{"compound": "diarsenic tritelluride", "space_group": "C2/m, #12", "method": "rev-vdW-DF2", "remark": "doubtful: it relaxed to a cell whose proportions differ from the given one's by over 8%", "theoretical band gap [eV]": 0.17, "experiment": "As2Te3 (amorphous): optical gap 0.83 eV (298 K, from (αħω)^1/2 extrapolation)"}
{"compound": "GaAl3N4", "space_group": "Imm2", "method": "SevenNet-l3i5 (machine-learned potential)", "volume [Å³ per atom]": 10.3}
{"compound": "SrCoMgGa2", "space_group": "P4/mmm", "method": "LDA", "volume [Å³ per atom]": 19.6}
{"compound": "In₃Al₂P₃As₂", "space_group": "R3m, #160", "method": "PBEsol", "mean electron mass [electron masses]": 0.07}
{"compound": "PdCoNi₂Si₈", "space_group": "R3̄m, #166", "system": "P = 6 GPa", "method": "r2SCAN+SOC", "density of states within about 0.4 eV of the Fermi level [states/eV per atom]": 0.197}
{"compound": "half-Heusler YNiBi", "space_group": "F4̄3m, #216", "system": "+1% isotropic strain within the (001) plane", "method": "optB88-vdW", "lowest optical phonon at the zone centre (negative if imaginary) [cm⁻¹]": 143.3}
{"compound": "Cu2HgZrS2Te2", "space_group": "C2", "system": "-2.25% uniaxial strain along [001], other dimensions held", "method": "revPBE0", "theoretical band gap [eV]": 1.68}
{"compound": "ZrPd₂Sb", "space_group": "P6₃/mmc, #194", "method": "PBEsol", "volume [Å³ per atom]": 18.2}
{"compound": "In2SeS", "space_group": "P-6m2", "system": "-1% biaxial strain in the (0001) plane", "method": "r2SCAN+D4", "theoretical band gap [eV]": 1.20}
{"compound": "C5H12Cl2N4OZn", "space_group": "P-1", "system": "at 6 GPa", "method": "r2SCAN+D3(BJ)", "remark": "without LO-TO splitting", "top optical phonon [cm⁻¹]": 3544}
{"compound": "Y3Ga2PbGe", "space_group": "Cm", "method": "r2SCAN+SOC", "volume [Å³ per atom]": 23.8}
{"compound": "Pt₂Al₃", "space_group": "P3̄m1, #164", "system": "+1% axial strain in the [112̄0] direction", "method": "PET-MAD-S 1.6 (machine-learned potential)", "volume [Å³ per atom]": 16.1}
{"compound": "Mg₃Pd₄Ga₂", "space_group": "P3̄m1, #164", "method": "PET-MAD-S 1.6 (machine-learned potential)", "lowest optical phonon at the zone centre (negative if imaginary) [cm⁻¹]": 68.12}
{"compound": "Zr₂Ir₂SnAl", "space_group": "P6̄m2, #187", "system": "with the lattice vectors of Zr₂Ir₂GaAl", "method": "AM05", "remark": "doubtful: it relaxed to a cell whose proportions differ from the given one's by over 8%", "density of states within about 0.2 eV of the Fermi level [states/eV per atom]": 0.639}
{"compound": "FeAu₇", "space_group": "Fm3̄m, #225", "method": "MACE-MPA-0 (machine-learned potential)", "remark": "without LO-TO splitting", "top optical phonon [cm⁻¹]": 140}
{"compound": "Rb₂SnPo₂", "space_group": "Ibam, #72", "method": "TPSS", "theoretical band gap [eV]": 0.99}
{"compound": "In₄CuO₇", "space_group": "C2/m, #12", "method": "LDA", "density of states within about 0.4 eV of the Fermi level [states/eV per atom]": 0.092}
{"compound": "NbPd", "space_group": "P4/mmm", "method": "MACE-MPA-0 (machine-learned potential)", "bulk modulus [GPa]": 190}
{"compound": "NaLi₂CrO₄", "space_group": "I4̄2m, #121", "system": "P = 7.5 GPa", "method": "PBEsol+DMFT", "theoretical band gap [eV]": 0.00}
{"compound": "NbCrN", "space_group": "P4/nmm", "system": "+1% uniaxial strain along [110]", "method": "PBEsol", "volume [Å³ per atom]": 11.0, "experiment": "unstrained NbCrN (P4/nmm): volume 11.36 Å³/atom (diffraction)"}
{"compound": "Mo₂Zr₂S₅Te₃", "space_group": "P3m1, #156", "system": "with the lattice vectors of Mo₂W₂S₅Te₃", "method": "SOGGA", "density of states within about 0.4 eV of the Fermi level [states/eV per atom]": 0.401, "spin polarisation near the Fermi level [%]": 4.07, "largest spin moment on one atom [μB]": 0.167}
{"compound": "CrMoN₂", "space_group": "P4/mmm, #123", "method": "LDA", "net moment [μB per atom]": 0.48}
{"compound": "ordered PbSe₀.₈Te₀.₂", "space_group": "R3m, #160", "method": "PBEsol", "volume [Å³ per atom]": 37.8}
{"compound": "MnAt₂", "space_group": "C2/m, #12", "method": "TPSSh", "net moment [μB per atom]": 0.00}
{"compound": "Co₆PdNi₅", "space_group": "Immm, #71", "method": "MACE-MPA-0 (machine-learned potential)", "energy of formation [eV per atom]": 0.03}
{"compound": "CrRuFeAl", "space_group": "F-43m", "method": "PBEsol", "volume [Å³ per atom]": 12.0}
{"compound": "La₂SiO₂", "space_group": "I4/mmm, #139", "method": "AM05", "density of states within about 0.2 eV of the Fermi level [states/eV per atom]": 0.838}
{"compound": "HfNbS₄", "space_group": "C2/m, #12", "method": "rev-vdW-DF2", "volume [Å³ per atom]": 20.3}
{"compound": "1T-titanium(IV) selenide", "system": "P = 0.5 GPa", "method": "HSE06+D3(BJ)", "elastic constant C33 [GPa]": 71.21, "elastic constant C44 [GPa]": 30.01, "Poisson's ratio (Hill average)": 0.193, "experiment": "TiSe2 (P-3m1) at ambient pressure: C33 39 GPa; TiSe2 (trigonal, P-3m1) at ambient pressure: C44 14.3 GPa (single crystal, inelastic neutron scattering)"}
{"compound": "Rb₃OsSe₄", "space_group": "I4/mmm, #139", "method": "SCAN+rVV10", "density of states within about 0.2 eV of the Fermi level [states/eV per atom]": 0.384, "spin polarisation near the Fermi level [%]": 5.26, "largest spin moment on one atom [μB]": 1.076}
{"compound": "Hf3VCo4", "space_group": "P4/mmm", "system": "-1% biaxial strain in the (001) plane", "method": "r2SCAN", "remark": "doubtful", "energy relative to the unstrained cell [meV/atom]": 2.597, "mean in-plane stress, positive in tension [GPa]": -2.879}
{"compound": "Rh₂AgGe", "space_group": "Pm3̄m, #221", "method": "PBEsol", "longitudinal speed of sound in a polycrystal [km/s]": 4.875, "transverse speed of sound in a polycrystal [km/s]": 2.165, "elastic Debye temperature [K]": 299.2}